Calculations on CdI2-type HfS2 (-1% (0001) biaxial strain) with PBE+D3(BJ) (remark: without LO-TO splitting) yield a maximum zone-center phonon frequency (no LO-TO splitting) of 339 1/cm. In experiments on unstrained HfS2 (P-3m1), the highest zone-centre phonon is 338 cm⁻¹ (Raman at room temperature).

With EAM (force field), we obtain for Fe5Co4Pt in P4/mmm (remark: doubtful: it relaxed to a cell whose proportions differ from the given one's by over 8%; without LO-TO splitting) a maximum zone-center phonon frequency (no LO-TO splitting) of 289 1/cm.

With MACE-MPA-0 (machine-learned potential), we obtain for SrAl2TiO6 in R32 (remark: without LO-TO splitting) a maximum zone-center phonon frequency (no LO-TO splitting) of 797 1/cm.

Calculations on TaNb2MoC3 in R3m with MACE-MPA-0 (machine-learned potential) (remark: without LO-TO splitting) yield a maximum zone-center phonon frequency (no LO-TO splitting) of 594 1/cm.

Calculations on TiBiFe2O6 in R3 with PET-OMat-S (machine-learned potential) (remark: not the ground state; without LO-TO splitting) yield a maximum zone-center phonon frequency (no LO-TO splitting) of 610 1/cm.

With PET-OMat-S (machine-learned potential), we obtain for Cu2ZnTiS4 in I-4 (remark: without LO-TO splitting) a maximum zone-center phonon frequency (no LO-TO splitting) of 390 1/cm.

Calculations on WMoO6 in P4/n with DFT-PBE (remark: without LO-TO splitting) yield a maximum zone-center phonon frequency (no LO-TO splitting) of 1013 1/cm.

With GFN1-xTB (tight binding), we obtain for In3GaN3As in P3m1 (remark: without LO-TO splitting) a maximum zone-center phonon frequency (no LO-TO splitting) of 450 1/cm.

With SevenNet-0 (machine-learned potential), we obtain for FeNi in Pm-3m (with the lattice vectors of FePd) (remark: without LO-TO splitting) a maximum zone-center phonon frequency (no LO-TO splitting) of 147 1/cm.

Calculations on Ca2ZrTiO6 in P4/mmm with SevenNet-l3i5 (machine-learned potential) (remark: without LO-TO splitting) yield a maximum zone-center phonon frequency (no LO-TO splitting) of 797 1/cm.

Calculations on MgCdGe2O4 in Pm with DFT-PBE (remark: without LO-TO splitting) yield a maximum zone-center phonon frequency (no LO-TO splitting) of 696 1/cm.

With PET-OMAD-S (machine-learned potential), we obtain for In4Al2N3As3 in Pmm2 (remark: without LO-TO splitting) a maximum zone-center phonon frequency (no LO-TO splitting) of 511 1/cm.

With PET-MAD-S 1.6 (machine-learned potential), we obtain for ScGaN2 in P4/mmm (remark: without LO-TO splitting) a maximum zone-center phonon frequency (no LO-TO splitting) of 575 1/cm.

With DFT-PBEsol, we obtain for rutile SnO2 in P42/mnm (remark: without LO-TO splitting) a maximum zone-center phonon frequency (no LO-TO splitting) of 733 1/cm. Experimentally, it has a highest zone-centre phonon of 782 cm⁻¹ (rutile, single crystal, B2g).

Calculations on RbScPBr in R3m with DFT-PBE (remark: without LO-TO splitting) yield a maximum zone-center phonon frequency (no LO-TO splitting) of 289 1/cm.

With PET-OMat-S (machine-learned potential), we obtain for GeSi4C4Sn in Imm2 (remark: without LO-TO splitting) a maximum zone-center phonon frequency (no LO-TO splitting) of 741 1/cm.

With MACE-MPA-0 (machine-learned potential), we obtain for BaPbSn2O6 in P4/mmm (remark: without LO-TO splitting) a maximum zone-center phonon frequency (no LO-TO splitting) of 664 1/cm.

Calculations on YGaAl2N4 in P-42m with PET-OMat-S (machine-learned potential) (remark: without LO-TO splitting) yield a maximum zone-center phonon frequency (no LO-TO splitting) of 687 1/cm.

Calculations on In2PSb in R3m with DFT-PBE (remark: doubtful: differences from other cells or methods may come from unequal k-meshes, smearings or other settings; without LO-TO splitting) yield a maximum zone-center phonon frequency (no LO-TO splitting) of 281 1/cm.

Calculations on Li3Cu3NAs in Pmmm with PET-OMAD-S (machine-learned potential) (remark: without LO-TO splitting) yield a maximum zone-center phonon frequency (no LO-TO splitting) of 884 1/cm.

With GFN1-xTB (tight binding), we obtain for hcp Cu in P63/mmc (-0.8% biaxial strain in the (0001) plane) (remark: without LO-TO splitting) a maximum zone-center phonon frequency (no LO-TO splitting) of 146 1/cm.

With SevenNet-0 (machine-learned potential), we obtain for ZrGeO4 in Pmma (remark: without LO-TO splitting) a maximum zone-center phonon frequency (no LO-TO splitting) of 688 1/cm. In experiments on ZrGeO4 (I41/a), the highest zone-centre phonon is 802 cm⁻¹ (powder, Raman spectroscopy).

Calculations on WNi2Al in Fm-3m with PW91 (remark: without LO-TO splitting) yield a maximum zone-center phonon frequency (no LO-TO splitting) of 293 1/cm.

With EAM (force field), we obtain for Co2NiCu in P-6m2 (remark: without LO-TO splitting) a maximum zone-center phonon frequency (no LO-TO splitting) of 306 1/cm.

With DFT (LDA), we obtain for PdGeAs in F-43m (remark: without LO-TO splitting) a maximum zone-center phonon frequency (no LO-TO splitting) of 172 1/cm.

With DFT-PBE, we obtain for HfN in P63/mmc (remark: without LO-TO splitting) a maximum zone-center phonon frequency (no LO-TO splitting) of 642 1/cm.

With PET-OMat-S (machine-learned potential), we obtain for MnFe2 in P-3m1 (remark: without LO-TO splitting) a maximum zone-center phonon frequency (no LO-TO splitting) of 237 1/cm.

Calculations on LuHg in Pm-3m (with the lattice vectors of LuAu) with PET-MAD-S 1.6 (machine-learned potential) (remark: without LO-TO splitting) yield a maximum zone-center phonon frequency (no LO-TO splitting) of 106 1/cm.

With DFT-PBEsol, we obtain for a two-dimensional crystal of PbSe (remark: without LO-TO splitting) a maximum zone-center phonon frequency (no LO-TO splitting) of 171 1/cm.

Calculations on AlIn2GaAs4 in P-42m (ε_[001] = -0.8%, uniaxial) with DFT-r2SCAN (remark: without LO-TO splitting) yield a maximum zone-center phonon frequency (no LO-TO splitting) of 340 1/cm.

Calculations on Ba2FeTaO6 in P4/mmm with PET-OMat-S (machine-learned potential) (remark: not the ground state; without LO-TO splitting) yield a maximum zone-center phonon frequency (no LO-TO splitting) of 689 1/cm.

Calculations on Ba2TiSnO6 in Fm-3m (at 6 GPa) with DFT-PBEsol (remark: without LO-TO splitting) yield a maximum zone-center phonon frequency (no LO-TO splitting) of 789 1/cm.